GGA-PBEsol gives antiperovskite Ba3SnO (Pm-3m) (+3% biaxial strain in the (001) plane) a volume of 32.6 Å³/atom. As measured, unstrained Ba3SnO (Pm-3m) has a volume of 32.34 Å³/atom (diffraction).
r2SCAN meta-GGA gives HgZn<sub>2</sub>SeTe<sub>2</sub> (P3m1) (remark: doubtful: the gap is so narrow that the bands may be inverted) a mean electron mass of 0.05 m_e.
GGA-PBEsol gives Ba2Au4Zn3Ga (P-4m2) (+1.5% biaxial strain in the (001) plane) a volume of 22.1 Å³/atom.
PET-OMAD-S (machine-learned potential) gives Pt3Cu4 (R3m) (-1.5% biaxial strain in the (10-10) plane) an energy relative to the unstrained cell of 6.408 meV/atom and a mean in-plane stress, positive in tension of -5.307 GPa.
DFT-LDA predicts that Sb4TeSe3Cl4 (P3m1) (-2.4% biaxial strain in the (0001) plane) has a hole mass (harmonic mean over directions) of 0.471 m_e, an energy relative to the unstrained cell of 7.043 meV/atom and a mean in-plane stress, positive in tension of -1.760 GPa.
vdW-DF-cx predicts that VZnBi (I4/mmm) (remark: doubtful: the average over energy may be far from the value at the Fermi level itself, and can even change the other way) has a density of states within about 0.2 eV of the Fermi level of 0.695 states/eV per atom.
SevenNet-l3i5 (machine-learned potential) gives BaTa<sub>2</sub>As<sub>2</sub>O<sub>11</sub> (R-3m) a volume of 16.2 Å³/atom.
WC gives Cd<sub>4</sub>Zn<sub>2</sub>Se<sub>5</sub>Te (P3m1) (remark: doubtful: it includes the strain energy of another functional's geometry) an energy of formation of -0.52 eV/atom.